Computed values

MACE-MPA-0 (machine-learned potential) run on Zn2HgO3 (No. 12) (remark: without LO-TO splitting) finished: highest Γ-point phonon frequency = 465 cm-1
AM05 run on Mg2CdBN3 (No. 194) (remark: without LO-TO splitting) finished: highest Γ-point phonon frequency = 1771 cm-1
DFT (PBEsol) run on HfPd2O6 (No. 162) (remark: without LO-TO splitting) finished: highest Γ-point phonon frequency = 731 cm-1
MACE-MPA-0 (machine-learned potential) run on Na2ZrTeO6 (No. 148) (remark: without LO-TO splitting) finished: highest Γ-point phonon frequency = 766 cm-1
DFT (PBEsol) run on gamma titanium monoaluminide, [110] axis strained uniaxially by +0.75% (remark: without LO-TO splitting) finished: highest Γ-point phonon frequency = 312 cm-1
DFT (PBEsol) run on potassium gallium disulfide (No. 122) (remark: without LO-TO splitting) finished: highest Γ-point phonon frequency = 370 cm-1
MACE-MPA-0 (machine-learned potential) run on Cu2Sn2P3Sb (No. 5) (remark: without LO-TO splitting) finished: highest Γ-point phonon frequency = 304 cm-1
DFT (PBEsol) run on YAu3O6 (C2/m) (remark: without LO-TO splitting) finished: highest Γ-point phonon frequency = 710 cm-1
PET-OMat-S (machine-learned potential) run on Fe2V2O7 (No. 15) (remark: without LO-TO splitting) finished: highest Γ-point phonon frequency = 962 cm-1
MACE-MPA-0 (machine-learned potential) run on Hf6Ga2B (No. 123) (remark: without LO-TO splitting) finished: highest Γ-point phonon frequency = 491 cm-1
DFT (PBEsol) run on neptunium (No. 129), (001) biaxial strain, ε∥ = +3%, ε⊥ = 0 (remark: without LO-TO splitting) finished: highest Γ-point phonon frequency = 128 cm-1
MACE-MPA-0 (machine-learned potential) run on In5Ga2As7 (No. 160) (remark: without LO-TO splitting) finished: highest Γ-point phonon frequency = 236 cm-1
PET-OMAD-S (machine-learned potential) run on HfRuGe (No. 187) (remark: without LO-TO splitting) finished: highest Γ-point phonon frequency = 258 cm-1
rVV10 run on Y3Se4 (No. 166) (remark: without LO-TO splitting) finished: highest Γ-point phonon frequency = 218 cm-1
optB88-vdW run on CdAlH5 (No. 71) (remark: without LO-TO splitting) finished: highest Γ-point phonon frequency = 1758 cm-1
DFT (PBEsol) run on BaLaTi2N5 (P4/mmm) (remark: without LO-TO splitting) finished: highest Γ-point phonon frequency = 738 cm-1
CHGNet 0.3.0+D3(BJ) (machine-learned potential) run on diindium monoxide, two-dimensional crystal (remark: without LO-TO splitting) finished: highest Γ-point phonon frequency = 150 cm-1
PET-OMat-S (machine-learned potential) run on YRuAu (No. 74) (remark: without LO-TO splitting) finished: highest Γ-point phonon frequency = 233 cm-1
DFT (PBEsol) run on YCuF6 (No. 148) (remark: without LO-TO splitting) finished: highest Γ-point phonon frequency = 563 cm-1
GFN1-xTB (tight binding) run on tetragonal platinous sulfide, biaxially strained by +0.75% in the (001) plane (remark: doubtful: it relaxed to a cell whose proportions differ from the given one's by over 8%; without LO-TO splitting) finished: highest Γ-point phonon frequency = 372 cm-1
MACE-MPA-0 (machine-learned potential) run on Ge2Bi2Se5 (No. 8) (remark: without LO-TO splitting) finished: highest Γ-point phonon frequency = 180 cm-1
HSE06 hybrid DFT run on KMgAsO4 (No. 82) (remark: without LO-TO splitting) finished: highest Γ-point phonon frequency = 914 cm-1
HSE06 hybrid DFT run on La4PdAg3 (No. 25) (remark: without LO-TO splitting) finished: highest Γ-point phonon frequency = 125 cm-1
DFT (PBEsol) run on wurtzite zinc monosulfide, biaxially strained by -3% in the (11-20) plane (remark: without LO-TO splitting) finished: highest Γ-point phonon frequency = 359 cm-1; vs experiment: unstrained ZnS (F-43m): highest zone-centre phonon 277 cm⁻¹ (Raman scattering at room temperature)
PET-OMAD-S (machine-learned potential) run on W2Ge3 (No. 12) (remark: without LO-TO splitting) finished: highest Γ-point phonon frequency = 283 cm-1
SevenNet-l3i5 (machine-learned potential) run on Pb3Cu2O5 (No. 71) (remark: without LO-TO splitting) finished: highest Γ-point phonon frequency = 453 cm-1
MACE-MPA-0 (machine-learned potential) run on WCo5PtAl (Amm2) (remark: without LO-TO splitting) finished: highest Γ-point phonon frequency = 322 cm-1
BEEF-vdW run on Nb2MoNi (Fm-3m) (remark: without LO-TO splitting) finished: highest Γ-point phonon frequency = 220 cm-1
PET-OMat-S (machine-learned potential) run on TiV2Cu (No. 99) (remark: without LO-TO splitting) finished: highest Γ-point phonon frequency = 263 cm-1
PET-OMat-S (machine-learned potential) run on Fe2InS2 (No. 139) (remark: without LO-TO splitting) finished: highest Γ-point phonon frequency = 393 cm-1
DFT (PBEsol) run on V2Ni3Pd3 (No. 69) (remark: without LO-TO splitting) finished: highest Γ-point phonon frequency = 277 cm-1
Stillinger-Weber (force field) run on Cd3Hg2S4Se (No. 119) (remark: without LO-TO splitting) finished: highest Γ-point phonon frequency = 378 cm-1